DFT results

1. PdSi2 (I4/mcm): LDA volume 14.5 Å³/atom
2. ScAlB₄ (P6/mmm, No. 191), 2/2 superlattice: r2SCAN+D3(BJ) volume 9.1 Å³/atom
3. ordered AlP₀.₂As₀.₄Sb₀.₄ (Imm2, No. 44): GGA-PBEsol volume 24.7 Å³/atom
4. YZrCu₂ (Amm2, No. 38): PET-MAD-S 1.6 (machine-learned potential) volume 19.5 Å³/atom
5. In₂Te (C2/m, No. 12), (001) biaxial strain, ε = -1.5%: r²SCAN volume 30.0 Å³/atom
6. manganese gallium nitride (Pm3̄m, No. 221): r2SCAN+rVV10 volume 12.2 Å³/atom; vs experiment: volume 11.85 Å³/atom (diffraction)
7. ordered La₂GaSi₁.₅Ge₁.₅ (C2, No. 5): r²SCAN volume 23.0 Å³/atom
8. IrPtGe (F4̄3m, No. 216): MS1 volume 15.6 Å³/atom
9. Ca₂Pt₅AuAl₄ (Cmmm, No. 65), +0.75% strain applied along the [001] axis: WC volume 18.0 Å³/atom
10. BaAuSn (Imm2): PET-OMat-S (machine-learned potential) volume 30.2 Å³/atom
11. NiPt₃Al₈ (Pm3̄m, No. 221): GGA-PBEsol volume 16.5 Å³/atom
12. LuAuO₂ (P6₃/mmc, No. 194): HSE volume 15.8 Å³/atom